DFT results

formula  space group  theory  volume [Å³/atom]  observed
NiSi₂ (nickel disilicide)  P4/mmm  PET-OMat-S (machine-learned potential)  13.1  NiSi2 (Fm-3m): volume 13.17 Å³/atom (diffraction)